{"formula": "TeSeO4", "sg": "C2221", "xc": "r2SCAN", "E_form [eV/atom]": -0.84}
{"formula": "Zn2Ca2SiGe", "sg": "P-6m2", "xc": "PBEsol", "elastic constant C33 [GPa]": 58.72, "elastic constant C44 [GPa]": 42.33, "Hill-averaged Poisson ratio": 0.193, "polycrystalline P-wave velocity [km s⁻¹]": 5.263, "vt (polycrystal) [km s⁻¹]": 3.246, "Debye temperature from elastic constants [K]": 388.6}
{"formula": "InGeTe2", "sg": "R-3m", "case": "+1% uniaxial strain along [1-100], other dimensions held", "xc": "r2SCAN", "nearest-neighbor distance averaged over all atoms [Å]": 3.031, "shortest Te–neighbor distance in the first coordination shell [Å]": 3.007, "longest Te–neighbour distance in the first coordination sphere [Å]": 3.123}
{"formula": "TeO2", "sg": "P42/mbc", "xc": "HISS", "theoretical bandgap [eV]": 5.45, "measured": "TeO2 (amorphous): optical gap 3.37 eV"}
{"formula": "Ge2Sn2Si3C", "sg": "Amm2", "xc": "HSE06", "vt (polycrystal) [km s⁻¹]": 3.478, "Debye temperature from elastic constants [K]": 412.8}
{"formula": "HP3-SiS2", "case": "(110) plane strained biaxially by +0.8%", "xc": "SOGGA11", "theoretical bandgap [eV]": 3.42}
{"formula": "Ga2CdSe4", "sg": "P-42m", "xc": "r2SCAN", "remark": "without LO-TO splitting", "highest Γ-point phonon frequency [cm-1]": 268, "measured": "Ga2CdSe4 (I-4): highest zone-centre phonon 257 cm⁻¹ (single crystal, room-temperature Raman)"}
{"formula": "SnGa2PdCa", "sg": "Fmm2", "xc": "WC", "N(E) within ~0.4 eV of EF [states/eV per atom]": 0.335}
{"formula": "CsRb2BiF6", "sg": "R3", "case": "-1% biaxial strain in the (0001) plane", "xc": "HSE06", "theoretical bandgap [eV]": 6.22}
{"formula": "NiZnY2B2N2", "sg": "P-4m2", "xc": "WC", "N(E) within ~0.2 eV of EF [states/eV per atom]": 0.345}
{"formula": "Al2GaTa", "sg": "I4/mmm", "xc": "PBEsol", "bulk modulus B [GPa]": 142}
{"formula": "W2RhCu", "sg": "I4/mmm", "xc": "vdW-DF-cx", "average volume per atom [Å³ per atom]": 14.1}
{"formula": "CuNiRuNb", "sg": "Pmmm", "xc": "HSE06", "theoretical bandgap [eV]": 0.00}
{"formula": "Li2KRbSe2", "sg": "P4mm", "case": "(110) plane strained biaxially by -3%", "xc": "r2SCAN", "remark": "without LO-TO splitting", "highest Γ-point phonon frequency [cm-1]": 375}
{"formula": "SnCdCu2SSe3", "sg": "Cm", "case": "+3% strain applied along the [010] axis", "xc": "optPBE-vdW", "average volume per atom [Å³ per atom]": 25.1}
{"formula": "Sc3ZnAl2", "sg": "P4/mmm", "case": "-3% biaxial strain in the (110) plane", "xc": "HSE06", "N(E) within ~0.2 eV of EF [states/eV per atom]": 0.395, "strain energy [meV/atom]": 23.02, "average in-plane stress (σxx + σyy)/2 (tensile > 0) [GPa]": -6.877}
{"formula": "AlGaN2", "sg": "R-3m", "xc": "LDA", "average volume per atom [Å³ per atom]": 8.7}
{"formula": "AlN", "sg": "P42/mnm", "case": "+3% strain applied along the [110] axis", "xc": "HLE16", "theoretical minimum vertical band gap [eV]": 4.685, "measured": "AlN (F-43m): smallest direct gap 5.93 eV (film, spectroscopic ellipsometry)"}
{"formula": "ZnHgCd2S4", "sg": "P-4m2", "xc": "Stillinger-Weber (force field)", "average volume per atom [Å³ per atom]": 23.5}
{"formula": "TiGa3InSb5", "sg": "R3m", "case": "at the lattice parameters of InGa3AlSb5", "xc": "PBEsol", "net magnetization [μB/atom]": 0.10}
{"formula": "In3ZnSr2", "sg": "Cm", "case": "at the lattice parameters of Sr2MgIn3", "xc": "r2SCAN", "N(E) within ~0.2 eV of EF [states/eV per atom]": 0.343, "Drude plasma energy ħω_p averaged over directions [eV]": 3.146, "direction-averaged resistivity scaling figure of merit (ρ0λ) [10⁻¹⁶ Ω m²]": 30.15}
{"formula": "Fe2WZr", "sg": "P4/mmm", "xc": "HSE06", "net magnetization [μB/atom]": 0.84}
{"formula": "AlAuSr2", "sg": "R3m", "xc": "WC", "N(E) within ~0.2 eV of EF [states/eV per atom]": 0.874, "Fermi velocity averaged over the Fermi surface [10⁵ m/s]": 3.536, "GH [GPa]": 7.95, "VRH-averaged elastic modulus E [GPa]": 21.68, "elastic constant C11 [GPa]": 63.63, "elastic constant C12 [GPa]": 27.28}
{"formula": "SrSiAs2", "sg": "I-42d", "xc": "PBEsol", "harmonic mean of the directional hole effective masses [m0]": 0.231, "GH [GPa]": 20.18, "VRH-averaged elastic modulus E [GPa]": 53.25, "elastic constant C11 [GPa]": 114.7, "elastic constant C12 [GPa]": 47.95}
{"formula": "In2Mg2Ba", "sg": "I4/mmm", "xc": "HSE12s", "average volume per atom [Å³ per atom]": 30.2}
{"formula": "Sn2SiGe5", "sg": "Cm", "case": "+3% biaxial strain in the (001) plane, other dimensions held", "xc": "PET-MAD-S 1.6 (machine-learned potential)", "strain energy [meV/atom]": 18.12, "average in-plane stress (σxx + σyy)/2 (tensile > 0) [GPa]": 3.595}
{"formula": "ε1-Cu3Ge", "sg": "Pmmn", "case": "(010) in-plane biaxial strain of +3%, no out-of-plane cell relaxation", "xc": "r2SCAN", "remark": "without LO-TO splitting", "highest Γ-point phonon frequency [cm-1]": 201}
{"formula": "zinc-blende BeTe", "xc": "AFQMC", "average volume per atom [Å³ per atom]": 22.3}
{"formula": "GaPS2TeSe", "sg": "P1", "case": "on the lattice of AlPS2TeSe", "xc": "r2SCAN", "nearest-neighbor distance averaged over all atoms [Å]": 2.196, "average Ga-site bond length (4 nearest neighbors) [Å]": 2.420}
{"formula": "Cs3FrBr4", "sg": "Cmmm", "xc": "r2SCAN", "lowest optical-branch frequency at the BZ center (negative for an imaginary mode) [cm-1]": 21.64, "mean clamped-ion dielectric constant": 2.465, "polarization-averaged long-wavelength refractive index": 1.570}
{"formula": "Hf2NiSi2", "sg": "Immm", "xc": "PBEsol", "Debye temperature from elastic constants [K]": 438.2}
{"formula": "Al7GaP8", "sg": "P3m1", "xc": "r2SCAN", "CBM effective mass [m0]": 0.38}